At the r2SCAN level, CdZn2SSe2 (P3m1) shows a calculated smallest direct gap of 1.756 eV.
At the HSE06 level, CsCu2Br3 (Cmcm) shows a calculated smallest direct gap of 3.149 eV. Experimentally, it has an optical gap of 3.89 eV (powder, photoluminescence excitation peak at room temperature).
At the r2SCAN level, La3ScO6 (R-3) ((11-20)-plane biaxial strain: -1.5%) shows a calculated smallest direct gap of 4.543 eV.
According to HSE06@PBE, Na2H8AsPO10 (Pm) (at a pressure of 6 GPa) has a calculated smallest direct gap of 6.825 eV.
According to HSE06, GeSi2O6 (C2) (+1% biaxial (001) strain at constant perpendicular cell length) has a calculated smallest direct gap of 6.945 eV.
According to r2SCAN, Sc4AlInN6 (C2/m) has a calculated smallest direct gap of 2.082 eV.
According to PBEsol, Y2ScAlO6 (R-3) has a calculated smallest direct gap of 4.369 eV.
At the PBEsol level, SnSSe (Cc) (+0.8% [010] uniaxial strain) shows a calculated smallest direct gap of 1.292 eV.
According to HSE06@PBE, SnGe3Si2N8 (Pm) (-1.6% uniaxial strain along [010]) has a calculated smallest direct gap of 3.604 eV.
According to PBEsol, a two-dimensional structure of BiSbSeTe2 has a calculated smallest direct gap of 1.016 eV.
According to PW91, beta-strontium bromide has a calculated smallest direct gap of 4.760 eV.
At the LDA level, diamond cubic silicon (Fd-3m) shows a calculated smallest direct gap of 2.617 eV. Measurements on it find a smallest direct gap of 3.4 eV (298 K, at Γ).
According to HSE06@PBE, rutile tin dioxide ((110)-plane biaxial strain: +2.4%) has a calculated smallest direct gap of 1.848 eV. In the lab, unstrained SnO2 (tetragonal, P42/mnm) shows a band gap of 3.6 eV.
According to PBE, CaZnO2 (P3m1) has a calculated smallest direct gap of 1.804 eV.
According to PBE+rVV10L, Sr2PbTiO6 (P4mm) has a calculated smallest direct gap of 1.256 eV.
According to vdW-DF-C09, Sc2GeSb2S7 (P-3m1) has a calculated smallest direct gap of 0.634 eV.
At the PBE level, GeSi5 (P31m) (lattice fixed to that of SnSi5) shows a calculated smallest direct gap of 0.555 eV.
At the PBE0@PBE level, Te2GeO6 (P21/c) (+2% [001] uniaxial strain) shows a calculated smallest direct gap of 6.125 eV.
According to PBE0@PBE, Tl3AsSe2S (Cm) has a calculated smallest direct gap of 2.148 eV.
At the PBE+D3(BJ) level, ordered In0.25Ga0.75Se0.5S0.5 (P3m1) (at a pressure of 4 GPa) shows a calculated smallest direct gap of 1.126 eV.
At the PBE0@PBE level, ZrO2 (zirconium dioxide) (P42/nmc) (+3% [110] uniaxial strain, lateral dimensions fixed) shows a calculated smallest direct gap of 6.623 eV. In the lab, ZrO2 (tetragonal, P42/nmc) shows a smallest direct gap of 5.87 eV (film, nanostructure, 5 nm layers in Al2O3 nanolaminate, Al2O3 absorption subtracted, optical transmission and reflection).
At the r2SCAN level, anatase titanium dioxide ((001)-plane biaxial strain: +3%) shows a calculated smallest direct gap of 2.711 eV. When unstrained TiO2 (anatase, I41/amd) is measured, the smallest direct gap is 3.5 eV.
According to r2SCAN+rVV10, MoSeTe (P-6m2) has a calculated smallest direct gap of 0.689 eV.
At the PBE+D3(BJ) level, ordered WS1.5Te0.5 (Imm2) shows a calculated smallest direct gap of 0.769 eV.